compound, symmetry, system, measured, theory, remark, result
indium monoantimonide, No. 59, "(010) slab, 9.1 Å film", "bulk InSb (zinc blende, F-43m): band gap = 0.17 eV (300 K, FTIR transmittance)", PBE, -, theoretical band gap 0.0 eV
fluorite-type cobalt disilicide, -, "nickel atom occupying a cobalt lattice site, 1 in 8", -, PBEsol, -, density of states within about 0.4 eV of the Fermi level 0.310 states/eV per atom
Hf3ZrC2N2, No. 25, "oxygen atom occupying a nitrogen lattice site (next to 6 Hf), 25% O", -, r2SCAN, -, lattice constant a 3.253 Å; lattice constant b 4.579 Å; lattice constant c 6.538 Å; mean distance from the doped site to its 6 nearest neighbours 2.380 Å; change in volume per atom 0.310 %
fcc elemental magnesium, -, "(311) slab, 8.1 Å film", Mg (P63/mmc): mean surface energy = 0.79 J/m², PBEsol, -, surface energy 0.8 J/m²
ordered Ge0.2Si0.8, No. 166, "neutral antisite silicon on the germanium sublattice, 30-atom cell, Ge-rich", -, r2SCAN, doubtful: it includes the strain energy of another functional's geometry, formation energy 0.0 eV
ordered Cd0.5Zn0.5S, No. 160, "gallium atom occupying a zinc lattice site (site 2 of 2), 1 in 8", -, LDA, doubtful: it includes the strain energy of another functional's geometry, substitution energy 1.2 eV
W2S5O, No. 139, -, -, r2SCAN, doubtful: the cell and its end members may not have kept one structure, energy of mixing from WO3 and WS3 in the Pm-3m structure 48.26 meV/atom
MnCoP, No. 62, -, -, PBEsol, -, formation energy -0.7 eV per atom